Calculated properties

GGA-PBE predicts that orthorhombic SnSiO<sub>4</sub> in Pmn2<sub>1</sub> (+1% biaxial strain parallel to (001)) has a calculated band gap E<sub>g</sub> of 1.64 eV.

GGA-PBE predicts that trigonal SnTi<sub>4</sub>C<sub>3</sub>Ge<sub>2</sub> in P3m1 has a calculated band gap E<sub>g</sub> of 0.00 eV.

Measurements on Al0.5In0.5N (alloy, wurtzite, P63mc) find an optical gap of 2.56 eV (film, sputtered on sapphire, degenerate n-type 10^20-10^21 cm-3, Burstein-Moss shifted). SCAN predicts that AlInN2 in R-3m (+2.25% uniaxial strain along [0001]) has a calculated band gap E<sub>g</sub> of 2.12 eV.

vdW-DF-cx gives orthorhombic NaAgH<sub>2</sub>O<sub>2</sub> in Pma2 (+1.2% biaxial strain parallel to (010)) a calculated band gap E<sub>g</sub> of 1.37 eV.

GGA-PBEsol predicts that trigonal HfZrCrN<sub>3</sub> in P3m1 (uniaxial strain ε = +1.5% along [1-100]) has a calculated band gap E<sub>g</sub> of 0.00 eV.

When Si (Cmcm) is measured, the band gap is 1.29 eV (powder, optical absorption edge). B3LYP predicts that open-framework Si (Si24) in Cmcm has a calculated band gap E<sub>g</sub> of 1.71 eV.

GGA-PBE gives AlNbC2 in R-3m a calculated band gap E<sub>g</sub> of 0.00 eV.

HSE06@PBE gives trigonal Ca<sub>2</sub>PbF<sub>6</sub> in P-3m1 a calculated band gap E<sub>g</sub> of 6.10 eV.

r²SCAN gives LuGaO3 in P63/mmc (on the lattice of LuAlO3) a calculated band gap E<sub>g</sub> of 3.27 eV.

Experimentally, Al0.5In0.5P (alloy, F-43m) has a smallest direct gap of 2.69 eV (film, 5 K). HSE06@PBE predicts that orthorhombic InAlP<sub>2</sub> in Pmc2<sub>1</sub> has a calculated band gap E<sub>g</sub> of 2.20 eV.

r²SCAN predicts that tetragonal Li<sub>3</sub>SeS<sub>2</sub> in P4/mmm (at a pressure of 5 GPa) has a calculated band gap E<sub>g</sub> of 0.00 eV.

RPBE predicts that orthorhombic Ba<sub>3</sub>LaPb<sub>2</sub> in Immm has a calculated band gap E<sub>g</sub> of 0.00 eV.

LAK gives rhombohedral La<sub>5</sub>ScO<sub>9</sub> in R3 a calculated band gap E<sub>g</sub> of 4.29 eV.

HSE predicts that tetragonal LiSb<sub>2</sub>NbO<sub>6</sub> in P4mm has a calculated band gap E<sub>g</sub> of 1.47 eV.

GGA-PBE predicts that orthorhombic TiGeO<sub>4</sub> in Cmmm has a calculated band gap E<sub>g</sub> of 1.20 eV.

GGA-PBEsol gives Nb2SiAs in P63/mmc a calculated band gap E<sub>g</sub> of 0.00 eV.

GGA-PBEsol gives cubic AuCd<sub>3</sub> in Pm-3m (+0.8% biaxial strain parallel to (001)) a calculated band gap E<sub>g</sub> of 0.00 eV.

HSE06@PBE predicts that hexagonal AgY<sub>3</sub>S<sub>3</sub>TeSe in P-6 has a calculated band gap E<sub>g</sub> of 2.49 eV.

GGA-PBEsol predicts that hexagonal Nb<sub>3</sub>Al<sub>3</sub>C<sub>5</sub> in P6<sub>3</sub>/mmc (at a pressure of 5 GPa) has a calculated band gap E<sub>g</sub> of 0.00 eV.

DFT-LDA predicts that a sheet of TaTe2 (+4.5% biaxial strain in its plane) has a calculated band gap E<sub>g</sub> of 0.00 eV.

As measured, CsCl (Pm-3m) at ambient pressure has a band gap of 8.3 eV. HSE06@PBE gives alpha-CsCl in Pm-3m (at 1 GPa) a calculated band gap E<sub>g</sub> of 6.58 eV.

Experiment gives unstrained SrHfO3 (cubic perovskite, Pm-3m) a band gap of 6.1 eV. HSE06@PBE gives tetragonal strontium hafnate (uniaxial strain ε = +1.5% along [100]) a calculated band gap E<sub>g</sub> of 5.74 eV.

In experiments on unstrained Ge2SSe (alloy, Pnma), the band gap is 1.28 eV (optical absorption). HSE06@PBE gives monoclinic Ge<sub>2</sub>SSe in P2<sub>1</sub>/m (+1.5% strain along [010], no Poisson relaxation) (remark: doubtful: the step to a band edge, which was taken from another method's bands, may not hold here) a calculated band gap E<sub>g</sub> of 1.50 eV.

vdW-DF-C09 predicts that trigonal WTaSTe<sub>3</sub> in P3m1 (at a pressure of 4 GPa) has a calculated band gap E<sub>g</sub> of 0.00 eV.

GW (G0W0@PBEsol) predicts that orthorhombic InAl<sub>2</sub>P<sub>3</sub> in Pmm2 (-3.6% biaxial strain parallel to (010)) has a calculated band gap E<sub>g</sub> of 1.56 eV.

PW91 gives orthorhombic Fe<sub>2</sub>RuPd<sub>2</sub>Ni<sub>3</sub> in Pmm2 (biaxially strained by +1.5% in the (010) plane, cell otherwise fixed) a calculated band gap E<sub>g</sub> of 0.00 eV.

GGA-PBEsol predicts that a 2D form of SnMoTe<sub>4</sub> has a calculated band gap E<sub>g</sub> of 0.00 eV.

LAK predicts that AgAu2Sb in R-3m (at 4.5 GPa) has a calculated band gap E<sub>g</sub> of 0.00 eV.

When Al2SiO5 (Pnma) is measured, the band gap is 9.1 eV (single crystal, XPS valence edge plus core-level electron energy loss onset). PBE+D3 gives Al2SiO5 in C2/c a calculated band gap E<sub>g</sub> of 5.65 eV.

As measured, unstrained CaF2 (Fm-3m) has a band gap of 12.0 eV (approximate value). PBE+D3 gives cubic calcium fluoride (biaxially strained by +1% in the (001) plane, cell otherwise fixed) a calculated band gap E<sub>g</sub> of 6.96 eV.

GGA-PBE predicts that monoclinic Ge<sub>7</sub>Si in C2/m has a calculated band gap E<sub>g</sub> of 0.22 eV.

LAK gives monoclinic In<sub>2</sub>HfGeO<sub>7</sub> in Cm a calculated band gap E<sub>g</sub> of 3.26 eV.